With rev-vdW-DF2, we obtain for hcp Sc an elastic constant C33 of 105 GPa, an elastic constant C44 of 31.5 GPa and an elastic constant C66 of 33.1 GPa. In experiments on it, the C33 is 106.9 GPa (hcp, single crystal, 298 K), the C44 is 27.7 GPa (hcp, single crystal, 298 K) and the C66 is 29.8 GPa (hcp, 300 K). Calculations on antifluorite Mg2Sn with r2SCAN0 yield an elastic constant C33 of 94.2 GPa, an elastic constant C44 of 41.5 GPa and an elastic constant C66 of 41.5 GPa. Experimentally, it has a C44 of 36.6 GPa (sound velocities).